First-principles data

Hg(OH)F (mercury hydroxyfluoride) (space group P2_12_12_1) by HSE06 -> volume 14 Å³ per atom [expt.: volume 12.59 Å³/atom (diffraction)]
Mo2CrB2 (space group P4/mbm) by r²SCAN -> shear modulus 199 GPa, Young's modulus 482 GPa
Li2MoO4 (space group R-3) by r²SCAN -> electronic permittivity 2.79, lowest optical vibration 56 cm⁻¹, highest vibration at Γ, with the longitudinal shift 939 cm⁻¹, polar coupling factor 1/ε∞ − 1/ε0 0.169
Na2Tl4Pb3 (space group C2/m) by Eliashberg theory (on r²SCAN's linear response, with PBEsol's spin-orbit correction) (remark: relaxed again into space group C2/m) -> coherence length without defects in r2SCAN, with any correction for spin-orbit coupling 107 nm, product of λ and the phonons' mean square energy 29.8 meV², logarithmic mean energy of the phonons that couple in r2SCAN, with any correction for spin-orbit coupling 4.2 meV
imiterite Ag2HgS2, (0 1 1) face by r²SCAN+rVV10 -> ionization potential 5.6 eV
Na2PtO2 (space group Immm) by r²SCAN -> lattice thermal conductivity in its best direction at 300 K by the Boltzmann equation in r2SCAN 47.49 W/(m K)
Ca2V2O7 (calcium pyrovanadate) (space group C2/m) by r²SCAN -> net magnetic moment 0.0 μB per atom
BaSr2O3 (space group P-3m1) by HSE06 -> calculated least direct gap 4.15 eV, calculated band gap with spin-orbit coupling 4.10 eV